First-principles data

HSE06 predicts that trigonal lanthanum fluoride LaF3 (10-10) (P-3c1) (top layer F, then LaF, F and F, from the bulk band edges) has a valence band maximum below the vacuum level of 9.1 eV. In the lab, LaF3 (P-3c1) shows an ionisation energy of 11.7 eV (film, ultraviolet photoemission threshold).

r2SCAN with HSE06 band edges predicts that a S interstitial in monoclinic strontium calcium sulfide SrCa5S6 (C2/m) (optimal growth conditions for forming the defect) has a defect formation energy with E_F halfway between the VBM and CBM of 1.69 eV.

HSE06 gives the (11-1) surface of α-NiMoO4 (C2/m) (ending in 2 O over O, from the bulk band edges) a valence band maximum below the vacuum level of 7.8 eV.

HSE06 predicts that the (001) surface of Sr2GaSbO6 (I4/m) (ending in GaSbO4 over Sr2O2, from the bulk band edges) has a valence band maximum below the vacuum level of 7.0 eV.

r2SCAN+rVV10 gives Ge2Sb2Se5 (P-3m1) an electron affinity of the monolayer of 4.58 eV, an out-of-plane distance between a layer's outermost nuclei of 13.32 Å, a monolayer strain on release from the crystal of -0.2 %, an interlayer spacing in the crystal of 16.17 Å and a minimum interatomic separation between neighbouring layers of 3.68 Å.

r2SCAN gives the (001) surface of Ba3Sn2 (P43212) (ending in Ba over Sn) an energy of occupied surface states above the valence band maximum of 0.14 eV, an energy of the lowest unoccupied surface state below the CBM of 0.26 eV and a directionally averaged tensile surface stress of 0.2 N/m.

r2SCAN+rVV10 predicts that tetragonal ordered InSb0.5P0.5 (101) (I-42d) (top layer half a plane of Sb, then In, from the bulk band edges) has an E_vac − E_CBM of 4.2 eV.

r2SCAN with HSE06 band edges predicts that W on Sb's site in LaPdSbO6 (P312) has an unpaired electron count at charge +1 of 0.00, an unpaired electron count at charge 0 of 1 and an unpaired electron count at charge -1 of 0.00.

HSE06 predicts that Sb at the Te position in monoclinic aluminum telluride Al2Te5 (C2/m) (position 2a, x/a = 0, y/b = 0, z/c = 0) has a (+1/0) charge transition level above the VBM of 0.56 eV, a (+1/0) charge transition level below the CBM of 0.87 eV, a (0/−1) charge transition level above the VBM of 0.78 eV and a (0/−1) charge transition level below the CBM of 0.65 eV.

r2SCAN gives a disordered solid solution of Cu2ZrIn0.75Al0.25 (Fm-3m) a mixing energy of 0.3 meV atom⁻¹, an interaction parameter Ω of 0.007 eV per shared site, a volumetric mass density of 8.10 g/cc and a V/V_Vegard − 1 of 0.1 %.

r2SCAN with HSE06 band edges gives As vacancy in Al5As3S3 (Pmm2) (site 1c at 0.5 0 0.26, in the growth that favours it most) (remark: further charges may be stable) a formation energy at the VBM for charge state +3 of 1.62 eV, a formation energy at the VBM for charge state +2 of 1.78 eV, a formation energy at the VBM for charge state +1 of 1.70 eV, a formation energy at the VBM for charge state 0 of 2.81 eV, a formation energy at the VBM for charge state -1 of 3.91 eV and a formation energy at the VBM for charge state -2 of 6.36 eV.

r2SCAN predicts that the (001) surface of SrAg2InGe (Imm2) (ending in half a plane of Ag over Sr) has a vacuum work function of 3.3 eV.